Task: estimate the r²SCAN result for CsMnFeO6 in P312.
Answer: largest spin moment on one atom 2.423 μB and energy relative to the P-31m order 0.235 meV/atom

Q: What does HSE06 give for SrCo2O3 in Cmmm (+2.25% shear strain between [001] and [010]) (remark: doubtful)?
A: The largest spin moment on one atom is 0.935 μB.

Task: estimate the AM05 result for CuCrO2 in P63/mmc (spins up-up-down-down).
Answer: largest spin moment on one atom 2.795 μB and energy relative to the parallel start -1.557 meV per Cr atom
In experiments on CuCrO2 (R-3m), the ordered moment is 2.8 μB (for Cr, give or take 0.2, the largest moment of an elliptical helix, at 5 K, by neutron diffraction, on a single crystal).

Q: What does r²SCAN give for NiMoF6 in R-3 (+2.4% uniaxial strain along [0001])?
A: The largest spin moment on one atom is 1.734 μB, the energy relative to the unstrained cell is 1.491 meV/atom and the uniaxial stress, positive in tension is 1.667 GPa.

Q: What does r²SCAN give for Co5TlF12 in Cmmm?
A: The largest spin moment on one atom is 2.770 μB.

Task: estimate the r²SCAN result for CsTlVF2Br4 in I-4m2.
Answer: largest spin moment on one atom 0.981 μB

Task: estimate the r²SCAN+rVV10 result for FePS4 in C2/m (on the lattice of FePSe4).
Answer: largest spin moment on one atom 1.265 μB

Q: What does PBEsol+SOC give for RbUF6 in R-3?
A: The largest spin moment on one atom is 0.839 μB and the largest orbital moment on one atom, in size is 0.963 μB.

Task: estimate the PBEsol+U result for BaMnOsO6 in P312 (-1.5% biaxial strain in the (0001) plane).
Answer: largest spin moment on one atom 3.021 μB

Task: estimate the HSEsol result for LiCrS2 in C2/m (at 6 GPa).
Answer: largest spin moment on one atom 2.925 μB
Experimentally, LiCrS2 (P-3m1) at ambient pressure has an ordered moment of 2.26 μB (powder, for Cr, neutron diffraction).

Q: What does HSE06 give for Mo2VSe2Te4 in P3m1?
A: The largest spin moment on one atom is 1.386 μB.

Q: What does r²SCAN give for Eu2H3Cl in P-3m1?
A: The largest spin moment on one atom is 6.564 μB.

Q: What does PBEsol+SOC give for BaSrFeSbO6 in F-43m?
A: The largest spin moment on one atom is 3.949 μB and the largest orbital moment on one atom, in size is 0.021 μB.

Task: estimate the CAM-B3LYP result for CaNiF5 in Immm.
Answer: largest spin moment on one atom 0.827 μB

Q: What does PBEsol+SOC give for Sc2MnCdC in P4/mmm (on the lattice of Sc2MnAuC)?
A: The largest spin moment on one atom is 0.099 μB and the largest orbital moment on one atom, in size is 0.002 μB.

Task: estimate the PBEsol result for CsCrSO6 in P312 (spins up-up-down).
Answer: largest spin moment on one atom 0.981 μB and energy relative to the parallel start -5.736 meV per Cr atom